Calculated properties

Cr2PmCsO8 in P-3m1, trigonal | r²SCAN shifted to the HSE06 gap | refractive index at 589 nm (across c) 1.91 | refractive index at 589 nm (along c) 1.93
Cd3CeP3 in P6_3/mmc, hexagonal | r²SCAN shifted to the HSE06 gap | refractive index at 589 nm (across c) 4.06 | refractive index at 589 nm (along c) 3.91
K4GeBr6 in P4/mnc, tetragonal | r²SCAN+rVV10 shifted to the HSE06 gap | refractive index at 589 nm (across c) 1.94 | refractive index at 589 nm (along c) 1.98
MgMo2O7 in P21/c | r²SCAN shifted to the HSE06 gap (remark: the DFT code lacked the memory to interpolate this spectrum, and summed it over its coarse mesh of k-points alone, so its values can be far off) | refractive index at 589 nm (along a) 1.89 | refractive index at 589 nm (along b) 1.97 | refractive index at 589 nm (perpendicular to the ab plane) 1.98
U3O8 in Ama2 | r²SCAN+U shifted to the HSE06 gap | refractive index at 589 nm (along a) 2.28 | refractive index at 589 nm (along b) 2.26 | refractive index at 589 nm (along c) 2.35
Ge2SiAs3 in C2/m, monoclinic | r²SCAN+rVV10 shifted to the HSE06 gap | refractive index at 589 nm (at 5° from a) 3.85 | refractive index at 589 nm (along b) 4.03 | refractive index at 589 nm (nearly perpendicular to the ab plane) 4.21
FeCsF3 in Cmmm, orthorhombic | r²SCAN+U shifted to the HSE06 gap | refractive index at 589 nm (along a) 1.63 | refractive index at 589 nm (along b) 1.61 | refractive index at 589 nm (along c) 1.62
Rb2VTeSe2 in C2/m | r²SCAN+rVV10 shifted to the HSE06 gap | refractive index at 589 nm (along b) 2.17 | refractive index at 589 nm (at 11° from a) 2.51 | refractive index at 589 nm (at 24° from c) 2.87
RbTl2IF2 in P21/m | r²SCAN shifted to the HSE06 gap + spin-orbit coupling | refractive index at 589 nm (along b) 2.11 | refractive index at 589 nm (at 33° from a) 2.14 | refractive index at 589 nm (at 46° from c) 2.29
urea (CH4ON2) in P-421m | r²SCAN+rVV10 shifted to the HSE06 gap | refractive index at 589 nm (across c) 1.54 | refractive index at 589 nm (along c) 1.64 [lab value: refractive index = 1.484 (at 589 nm, in the basal plane, mineralogical optical data), refractive index = 1.603 (at 589 nm, along c, mineralogical optical data)]
AlBiS3 in Ama2, orthorhombic | r²SCAN shifted to the HSE06 gap + spin-orbit coupling | refractive index at 589 nm (along a) 3.17 | refractive index at 589 nm (along b) 3.02 | refractive index at 589 nm (along c) 3.09
InAsSe3 in C2/m, monoclinic | r²SCAN+rVV10 shifted to the HSE06 gap | refractive index at 589 nm (at 5° from c) 2.76 | refractive index at 589 nm (along b) 3.04 | refractive index at 589 nm (nearly perpendicular to the bc plane) 3.10
TlVO3 (thallium metavanadate) in Pbcm, orthorhombic | r²SCAN shifted to the HSE06 gap | refractive index at 589 nm (along a) 2.25 | refractive index at 589 nm (along b) 2.29 | refractive index at 589 nm (along c) 2.10
NiBiRbCl6 in P312, trigonal | r²SCAN+U+rVV10 shifted to the HSE06 gap | refractive index at 589 nm (across c) 1.89 | refractive index at 589 nm (along c) 1.82
RuLu3O7 in Amm2, orthorhombic | r²SCAN shifted to the HSE06 gap | refractive index at 589 nm (along a) 2.50 | refractive index at 589 nm (along b) 2.52 | refractive index at 589 nm (along c) 2.53
PbCs4O3 in P2_1, monoclinic | r²SCAN+rVV10 shifted to the HSE06 gap | refractive index at 589 nm (at 10° from c) 2.06 | refractive index at 589 nm (along b) 2.10 | refractive index at 589 nm (at 11° from a) 2.13